Calculated properties

Formula  Symmetry  Case  Theory  Remark  Result  expt.
Pb2CrSbO6  #12  -  DFT (r2SCAN)  -  bulk modulus 173 GPa  -
Ni5AuSn6  #148  pressure: 8 GPa  DFT-PBEsol  -  volume 16.7 Å³/atom  -
La3As2Bi  #164  in the unit cell of Y3As2Bi  HISS  -  calculated band gap 0.00 eV  -
TiIr2Ga  P4/mmm  -  DFT-PBEsol  without LO-TO splitting  highest zone-center phonon frequency 296 cm-1  -
Ba3MgO4  #65  -  DSH  -  calculated smallest direct gap 4.525 eV  -
SrPdAs  #194  in the unit cell of SrPdP  MS-B86bl  -  density of states within about 0.2 eV of the Fermi level 0.495 states/eV per atom  -
BaZnCd3  #107  -  PET-OMat-S (machine-learned potential)  -  formation energy -0.26 eV/atom  -
AuGaSTe  #9  -  MACE-MPA-0+D3(BJ) (machine-learned potential)  -  formation energy -0.29 eV/atom  -
TaPdS2  #187  -  hybrid DFT (HSE06)  -  calculated band gap 0.00 eV  -
YInSc2Te2  #99  -  PET-OMat-S (machine-learned potential)  without LO-TO splitting  highest zone-center phonon frequency 246 cm-1  -
TaV2SiC4  P3m1  -  rSCAN  doubtful: it includes the strain energy of another functional's geometry  formation energy -0.04 eV/atom  -
Sr4N2BrI  R-3m  -  PET-OMat-S (machine-learned potential)  -  volume 26.3 Å³/atom  -
GeSiC  #164  -  HSE12s  -  density of states within about 0.2 eV of the Fermi level 0.053 states/eV per atom  -
Hf5Hg  #123  -  TPSS  -  volume 21.6 Å³/atom  -
LiSrAs  P-6m2  -  QSGW  -  calculated band gap 1.67 eV  -
Sm2ZnAl  #123  -  DFT-PBEsol  -  density 6.745 g/cm³; mean distance to the nearest neighbour 3.147 Å; lattice constant a 3.631 Å; lattice constant c 7.340 Å; mean distance from the Al site to its 14 nearest neighbours 3.376 Å  -
YSeO3F  P21/m  -  DFT (LDA)  -  calculated band gap 3.97 eV  -
Rh2Zr3Cd  #69  -  hybrid DFT (HSE06)  -  lowest optical phonon at the zone centre (negative if imaginary) -84.91 cm⁻¹  -
ScTiAg8  #83  -  DFT (r2SCAN)  -  formation energy -0.07 eV/atom  -
ZnSc2ZrN4  I-4  -  PBEsol0  -  calculated smallest direct gap 4.612 eV  -
Sr3Al2O6  #139  -  DFT (r2SCAN)  -  lattice constant a 3.750 Å; lattice constant c 20.17 Å; density 4.833 g/cm³; mean distance to the nearest neighbour 2.035 Å  -
HfFe5  #216  -  DFT (r2SCAN)  without LO-TO splitting  highest zone-center phonon frequency 409 cm-1  -
wurtzite GaN  P63mc  -1.2% uniaxial strain along [1-100]  DFT-PBEsol  -  volume 11.3 Å³/atom  unstrained GaN (P63mc): volume = 11.52 Å³/atom (diffraction)
LaPdP  #109  -  BEEF-vdW  -  formation energy -1.27 eV/atom  -